Computed values

P-AuBr
functional: rev-vdW-DF2
mean atomic volume: 27.7 Å^3/atom
expt.: volume = 28.02 Å³/atom (diffraction)